First-principles data

Calculations on Ruddlesden-Popper Sr2SnO4 [I4/mmm] (+1.5% biaxial strain in the (001) plane, other dimensions held) with LDA (VWN) yield a theoretical direct band gap of 2.607 eV. Experimentally, unstrained Sr2SnO4 (Cmce) has an optical gap of 4.6 eV (roughly, at an unstated temperature, by optical absorption).
Calculations on 3R-MoS2 (under 1 GPa) with GW (G0W0@PBEsol) yield a theoretical direct band gap of 2.297 eV.
With PBEsol, we obtain for SbTe2I [Pmma] a mass density of 5.998 g/cm³, an avg. NN distance r_NN of 2.888 angstrom, a cell length a of 11.55 angstrom, a lattice parameter b of 4.259 angstrom, a cell length c of 5.673 angstrom and an average Sb-site bond length (4 nearest neighbors) of 3.055 angstrom.
With r2SCAN, we obtain for NaMnSn2F11 [C2/m] a total magnetic moment per atom of 0.3 Bohr magnetons per atom.
Calculations on VSiC2 [P3m1] (in the ferromagnetic phase) with PBE yield a total magnetic moment per atom of 0.1 Bohr magnetons per atom.
With PBEsol, we obtain for Na2V3S6Te [P-62m] (+3.38% shear strain between [0001] and [1-100]) a theoretical E_gap of 0.0 eV.
Calculations on B3P2As [Cmc2_1] with GFN1-xTB (tight binding) (remark: without LO-TO splitting) yield a highest phonon wavenumber at q = 0 (without LO–TO splitting) of 770 cm⁻¹.
Calculations on Hf3NbTi2N6 [C2/m] with r2SCAN yield an average Nb-site bond length (6 nearest neighbors) of 2.254 angstrom.
Calculations on CdZn2S2Se [Imm2] with PBEsol yield a hole effective mass (harmonic mean over directions) of 0.285 m_e.
With PBE, we obtain for CaTi2O4 [Cmcm] (ε_[010] = -1.6%, uniaxial) a longest Ti–X distance (X = first-shell neighbor) of 2.120 angstrom and a mean strain normal to the load axis of 0.508 %.
With HSE06@PBE, we obtain for γ-Ag3SI a theoretical direct band gap of 1.719 eV. As measured, Ag3SI (α, Im-3m) has an optical gap of 1.47 eV (298 K, quenched, photoacoustic spectroscopy).
Calculations on ScBiSe2Te [R3m] with PBE+D3(BJ) yield an electron band mass of 0.70 m_e.
Calculations on BaSO4 [Cmcm] with SevenNet-0 (machine-learned potential) yield a lowest ω_opt(Γ) (< 0 if imaginary) of 27.88 cm⁻¹.
Calculations on GaP [R-3m] ((11-20) plane strained biaxially by +0.5%) with PBEsol (remark: doubtful) yield a static dielectric constant ε_0 of 14. In experiments on unstrained GaP (zincblende, F-43m), the static permittivity is 11.1 (298 K).
Calculations on Zr2WMoN4 [Cm] (+1% equibiaxial strain in (001), other strain components zero) with PBEsol yield a N(E) within ~0.2 eV of E_F of 0.300 states/eV per atom, an energy relative to the unstrained structure of 4.970 meV/atom and an average in-plane normal stress (+ tensile, − compressive) of 7.340 GPa.
With Vashishta (force field), we obtain for beta-quartz SiO2 (ε_[0001] = +1%, uniaxial) a lowest ω_opt(Γ) (< 0 if imaginary) of -98.96 cm⁻¹.
With LAK, we obtain for Pb2SnHf3O9 [P4/mmm] a hole effective mass (harmonic mean over directions) of 0.553 m_e.
Calculations on ZrTi4N5 [R-3m] with PET-OMAD-S (machine-learned potential) yield a compression modulus of 261 GPa.
With PBE, we obtain for In2GaAsSb2 [P3m1] a compression modulus of 42 GPa.
Calculations on Ge6SSe3Te2 [Cm] with PBEsol yield a G_H of 31.70 GPa, an isotropic Young's modulus in the Voigt–Reuss–Hill (VRH) scheme of 77.47 GPa, a ν_H of 0.222, a polycrystalline P-wave velocity of 3.919 km s⁻¹ and a v_t (polycrystal) of 2.343 km s⁻¹.
Calculations on omega-Ta with PET-OMat-S (machine-learned potential) yield a lowest ω_opt(Γ) (< 0 if imaginary) of -104.7 cm⁻¹.
With r2SCAN, we obtain for TiSi3O8 [C2/m] a hole effective mass (harmonic mean over directions) of 1.455 m_e.
With rSCAN, we obtain for Cu3Au-type Ni3In a total magnetic moment per atom of 0.2 Bohr magnetons per atom.
Calculations on MnSeTe [P2_1/c] with LAK (remark: doubtful: it includes the strain energy of another functional's geometry) yield a formation energy of 0.0 eV atom⁻¹.
With PBE, we obtain for a sheet of Se3Br an avg. NN distance r_NN of 2.335 angstrom, a geometric thickness (center to center of the outermost atoms) of 7.828 angstrom, a cell length a of 8.557 angstrom, a lattice parameter b of 13.86 angstrom and a mean radius of the first coordination shell around the selenium site of 2.334 angstrom.
With AM05, we obtain for CdZnTe2 [P-4m2] (remark: without LO-TO splitting) a highest phonon wavenumber at q = 0 (without LO–TO splitting) of 176 cm⁻¹.
Calculations on Rh [Fm-3m] with PBEsol yield a C44 of 207.2 GPa, a ν_H of 0.255, a polycrystalline P-wave velocity of 6.432 km s⁻¹, a v_t (polycrystal) of 3.689 km s⁻¹ and a Θ_D (elastic) of 510.8 K. Measurements on it find a C44 of 184 GPa (single crystal), a Poisson's ratio of 0.26 (fcc), a longitudinal speed of sound of 6190 m/s (fcc, 293 K), a transverse speed of sound of 3465 m/s, or 3.465 km/s (polycrystal, 293 K) and a Debye temperature of 480 K (compiled low-temperature limit).
With HSE06, we obtain for a two-dimensional crystal of Bi2SSeTe (remark: doubtful) an IP of 6.3 eV.
Calculations on Ga5As2Sb3 [R3m] (ε_[0001] = -1.5%, uniaxial) with PBE yield a cell length a of 4.285 angstrom, a cell length c of 51.41 angstrom, a mass density of 5.263 g/cm³, an avg. NN distance r_NN of 2.568 angstrom, a smallest first-neighbour distance of arsenic of 2.468 angstrom and a longest As–X distance (X = first-shell neighbor) of 2.576 angstrom.
With PBE, we obtain for a sheet of GaTe an EA of 3.9 eV.
Calculations on a two-dimensional crystal of HfNbTe4 with MS2 yield an E_vac − E_F of 4.7 eV.
Calculations on GeSi5N8 [I-4] (+4.5% equibiaxial strain in (100), other strain components zero) with PET-OMat-S (machine-learned potential) yield an energy relative to the unstrained structure of 62.77 meV/atom and an average in-plane normal stress (+ tensile, − compressive) of 20.31 GPa.